Calculated properties

2H AlCu3 martensite; r2SCAN; mean linear thermal expansivity at 1000 K 15.6 10⁻⁶/K
orthorhombic magnesium silicon nitride (space group Pna21, orthorhombic); r2SCAN; mean linear thermal expansivity at 100 K 0.5 10⁻⁶/K; mean linear thermal expansivity at 200 K 2.4 10⁻⁶/K; mean linear thermal expansivity at 300 K 4.0 10⁻⁶/K; mean linear thermal expansivity at 400 K 4.9 10⁻⁶/K; mean linear thermal expansivity at 500 K 5.5 10⁻⁶/K; mean linear thermal expansivity at 700 K 6.2 10⁻⁶/K [experimental value: linear thermal expansion coefficient = 3.82 10⁻⁶/K (polycrystal, 300 K)]
CuAu-I-type PdMn; r2SCAN; mean linear thermal expansivity at 100 K 8.5 10⁻⁶/K; mean linear thermal expansivity at 200 K 11.8 10⁻⁶/K; mean linear thermal expansivity at 300 K 12.6 10⁻⁶/K; mean linear thermal expansivity at 400 K 13.0 10⁻⁶/K; mean linear thermal expansivity at 500 K 13.1 10⁻⁶/K; mean linear thermal expansivity at 700 K 13.3 10⁻⁶/K
IrSc2O6 (space group P42/mnm, tetragonal); r2SCAN; mean linear thermal expansivity at 100 K 0.7 10⁻⁶/K; mean linear thermal expansivity at 200 K 2.9 10⁻⁶/K; mean linear thermal expansivity at 300 K 4.3 10⁻⁶/K; mean linear thermal expansivity at 400 K 5.1 10⁻⁶/K; mean linear thermal expansivity at 500 K 5.5 10⁻⁶/K; mean linear thermal expansivity at 700 K 5.9 10⁻⁶/K
Ni4HfP2 (space group P42/mnm, tetragonal); r2SCAN; mean linear thermal expansivity at 100 K 6.1 10⁻⁶/K; mean linear thermal expansivity at 200 K 9.5 10⁻⁶/K; mean linear thermal expansivity at 300 K 10.7 10⁻⁶/K; mean linear thermal expansivity at 400 K 11.2 10⁻⁶/K; mean linear thermal expansivity at 500 K 11.5 10⁻⁶/K; mean linear thermal expansivity at 700 K 11.8 10⁻⁶/K
antiperovskite tetramanganese nitride (space group Pm-3m, cubic); r2SCAN; mean linear thermal expansivity at 100 K 3.5 10⁻⁶/K; mean linear thermal expansivity at 200 K 6.2 10⁻⁶/K; mean linear thermal expansivity at 300 K 7.5 10⁻⁶/K; mean linear thermal expansivity at 400 K 8.2 10⁻⁶/K; mean linear thermal expansivity at 500 K 8.6 10⁻⁶/K; mean linear thermal expansivity at 700 K 9.0 10⁻⁶/K
dizirconium silicide (space group I4/mcm, tetragonal); r2SCAN; mean linear thermal expansivity at 100 K 3.8 10⁻⁶/K; mean linear thermal expansivity at 200 K 6.3 10⁻⁶/K; mean linear thermal expansivity at 300 K 7.1 10⁻⁶/K; mean linear thermal expansivity at 400 K 7.4 10⁻⁶/K; mean linear thermal expansivity at 500 K 7.6 10⁻⁶/K; mean linear thermal expansivity at 700 K 7.8 10⁻⁶/K
L12 Mn3Ir (space group Pm-3m); r2SCAN; mean linear thermal expansivity at 1000 K 11.8 10⁻⁶/K; mean linear thermal expansivity at 1300 K 11.9 10⁻⁶/K